Calculated properties

Q: What does PET-MAD-S 1.6 (machine-learned potential) give for InGa2AlN2As2 in Pm (remark: without LO-TO splitting)?
A: The highest zone-center phonon is 535 cm-1.

Q: What does GAM give for Sn4Si3C in P3m1 (biaxial ε∥ = +0.75%, (0001) plane)?
A: The density of states within about 0.2 eV of the Fermi level is 0.082 states/eV per atom, the energy relative to the unstrained cell is 1.019 meV/atom and the mean in-plane stress, positive in tension is 1.039 GPa.

Q: What does HSE06 give for RuPt4 in R-3m?
A: The density of states within about 0.2 eV of the Fermi level is 0.989 states/eV per atom.

Q: What does M05 give for B2CSe in I-42d?
A: The calculated band gap is 2.4 eV.

Task: estimate the r2SCAN result for SrIr5 in P6/mmm.
Answer: density of states within about 0.2 eV of the Fermi level 1.315 states/eV per atom, Drude plasma energy (mean over directions) 5.441 eV, Drude plasma energy (in the basal plane) 4.720 eV, Drude plasma energy (along c) 6.653 eV, resistivity times mean free path, ρλ (mean over directions) 6.923 10⁻¹⁶ Ω m² and resistivity times mean free path, ρλ (along c) 5.056 10⁻¹⁶ Ω m²

Q: What does PBEsol+SOC give for PrRhSi in P4/nmm?
A: The magnetic moment is 0.8 μB/atom.

Task: estimate the SevenNet-l3i5 (machine-learned potential) result for Ni3B in R-3c (using the Ni3C cell parameters).
Answer: lowest optical phonon at the zone centre (negative if imaginary) 114.2 cm⁻¹

Q: What does vdW-DF3-opt2 give for CdGaAlSe3Te in P1?
A: The calculated smallest direct gap is 1.433 eV.

Task: estimate the HSE06 result for SnSi3 in Pmma.
Answer: density of states within about 0.2 eV of the Fermi level 0.051 states/eV per atom

Q: What does HSE06+D3 give for AsAt3 in R-3 (under an applied pressure of 6 GPa)?
A: The change in volume is -24.95 %.

Task: estimate the LDA result for ordered Ga0.2Al0.8P in I-4m2.
Answer: hole mass (harmonic mean over directions) 0.314 m_e

Task: estimate the PBEsol result for Cd5S2Se3 in R-3m.
Answer: density of states within about 0.2 eV of the Fermi level 0.195 states/eV per atom

Task: estimate the r2SCAN result for Sr2Au4ZnAgAl4 in C2/m.
Answer: formation energy -0.6 eV/atom

Q: What does r2SCAN give for Sc2InAlN4 in P4mm?
A: The formation energy is -1.3 eV/atom.

Q: What does PBEsol+D3 give for Sr2SnGaSi in Pm?
A: The volume is 26 Å³/atom.

Task: estimate the PET-OMAD-S (machine-learned potential) result for Sr2Ir2GaSi in P4mm.
Answer: shear modulus (Hill average) 30.96 GPa, Young's modulus (Hill average) 71.33 GPa, elastic constant C11 138.9 GPa, elastic constant C12 35.21 GPa, elastic constant C13 16.68 GPa and elastic constant C33 20.12 GPa

Task: estimate the DD-r²SCANH result for CaZn3Te4 in P-4m2.
Answer: calculated smallest direct gap 2.551 eV

Task: estimate the BEEF-vdW result for SrCo2In2 in I4/mmm (on the lattice of SrIr2In2).
Answer: density of states within about 0.2 eV of the Fermi level 1.326 states/eV per atom, spin polarisation near the Fermi level -61.38 % and largest spin moment on one atom 1.366 μB

Q: What does HSE06 give for Mn2As in P4/nmm?
A: The magnetic moment is 2.9 μB/atom.

Q: What does PBE0 give for Li2BaSrAs2 in P-3m1?
A: The calculated band gap is 2.2 eV.

Q: What does HSE06 give for ordered Mg0.5Zn0.5O in Cmmm (biaxial ε∥ = -0.5%, (001) plane)?
A: The calculated smallest direct gap is 3.772 eV.
Experimentally, Mg0.5Zn0.5O (alloy, P63mc) has a band gap of 4.5 eV (film).

Q: What does HSE06 give for ordered GaSe1.75S0.25 in P1 (remark: doubtful)?
A: The energy of mixing from GaSe2 and GaS2 in the P1 structure is -4.027 meV/atom.

Q: What does PET-OMAD-S (machine-learned potential) give for TaSi3Ge4 in R3m?
A: The shear modulus (Hill average) is 28.65 GPa, the Young's modulus (Hill average) is 76.71 GPa, the elastic constant C11 is 114.7 GPa, the elastic constant C12 is 47.28 GPa, the elastic constant C13 is 59.99 GPa and the elastic constant C33 is 164.8 GPa.

Task: estimate the PET-OMAD-S (machine-learned potential) result for rock-salt BaO in Fm-3m (remark: without LO-TO splitting).
Answer: highest zone-center phonon 85 cm-1
In experiments on BaO (Fm-3m), the highest zone-centre phonon is 146 cm⁻¹ (infrared TO mode).

Q: What does LDA give for MgSnAsP in I2_12_12_1?
A: The formation energy is -0.3 eV/atom.

Task: estimate the r²SCAN+D3(BJ) result for Sc2Al2GeO8 in C2/m.
Answer: mean electronic relative permittivity 3.673 and long-wavelength refractive index (mean over directions) 1.917

Q: What does LDA give for Hf2N2Se in Immm (remark: doubtful)?
A: The electron effective mass is 0.39 m_e.

Task: estimate the PET-OMat-S+D3(BJ) (machine-learned potential) result for Sb4Te4I3Cl in Cm.
Answer: formation energy -0.4 eV/atom

Q: What does HSE06 give for Mg2Ge2As3P in C2?
A: The calculated band gap is 1.8 eV.

Task: estimate the r2SCAN result for Ga2Al2BAs5 in R3m (+1.5% biaxial strain in the (10-10) plane).
Answer: calculated smallest direct gap 0.330 eV

Task: estimate the WC result for Mg3CuGa2Al3 in P-62m.
Answer: density of states within about 0.2 eV of the Fermi level 0.307 states/eV per atom

Task: estimate the LDA result for InAl3Ga3P4Sb3 in Cm (remark: doubtful: it includes the strain energy of another functional's geometry).
Answer: energy of mixing from InGa6P4Sb3 and InAl6P4Sb3 in the Cm structure 1.820 meV/atom